Calculated properties

Crystal; Space group; Case; lab value; Method; Remark; Volume [Å³/atom]
ZnTe (zinc telluride); -; uniaxial strain ε = +1.2% along [110]; unstrained ZnTe (F-43m): volume 28.22 Å³/atom (diffraction); CHGNet 0.3.0+D3(BJ) (machine-learned potential); -; 28
MoF₃ (molybdenum(III) fluoride); #12; -; MoF3 (Pm-3m): volume 14.81 Å³/atom (diffraction); rVV10; -; 12
Ba2AgAu4Sb3; P-4m2; -; -; DFT-PBEsol; -; 25
FeSi2; Fmmm; -; FeSi2 (P4/mmm): volume 12.88 Å³/atom (diffraction); DFT-r2SCAN; -; 12
VSb₄; #15; -; -; rMS-RPBEl; doubtful: it relaxed to a cell whose proportions differ from the given one's by over 8%; 29
K2Tl3InCl6; C2; -; -; DFT-PBEsol; -; 31
HfGe₂TiO₈; #35; -; -; PET-OMAD-S (machine-learned potential); -; 10
LaAgCdSb₂; #156; under 2 GPa; -; DFT-HSE06; -; 28
Cd₂SiO₄ (cadmium orthosilicate); #164; -; -; PET-OMAD-S (machine-learned potential); -; 13
AlAsO₄ (aluminum orthoarsenate); #13; -; AlAsO4 (P3121): volume 13.66 Å³/atom (diffraction); DFT-HSE06; -; 9
La₇In; #225; -; -; SevenNet-0 (machine-learned potential); -; 35
RbKMgH4; I4mm; at 5 GPa; -; DFT-PBEsol; -; 14
CaAgSi₃; #107; -; -; r2SCAN+SOC; -; 19
Mg₃RhCu₂; #164; -; -; DFT-PBEsol; -; 15
RbCdP; #129; -; -; DFT-r2SCAN; -; 28
LaSH; #187; -; -; DFT-r2SCAN; -; 18
Nb4N5; I4/m; +0.75% uniaxial strain along [100]; unstrained Nb4N5 (I4/m): volume 11.28 Å³/atom (diffraction); DFT-PBEsol; -; 11
I₄BrCl; #1; -; -; HSE06+D3(BJ); -; 39
K₅H₄F; #71; -; -; DFT-PBEsol; -; 21
In₃AlSb₄; #38; -; -; PET-OMat-S+D3(BJ) (machine-learned potential); -; 33
TaWS3Te; P3m1; +1% uniaxial strain along [1-100]; -; HSE06+D3(BJ); -; 19
Ti2VSn; P4/mmm; -; -; DFT-HSE06; -; 17
TiWS2Te2; P-6m2; -; -; optB88-vdW; -; 22
SrCa5Se6; C2/m; -; -; MS-B86bl; -; 28
In₄As₃P; #221; -; -; DFT-r2SCAN; -; 22
PdInSn; #216; -; -; DFT-HSE06; -; 22
Sr₃TaN₃; #63; -; -; MACE-MPA-0 (machine-learned potential); -; 20
Pd₂In₃; #164; -; -; DFT-PBEsol; -; 20
Na₃ClF₂; #164; -; -; B1WC; -; 15
Ti₃WN₂; #44; -; -; DFT-PBEsol; -; 12
Ta₂Ru₂VN₅; #187; -; -; DFT-r2SCAN; -; 10
GeSi₃; #187; -; -; DFT-PBEsol; -; 21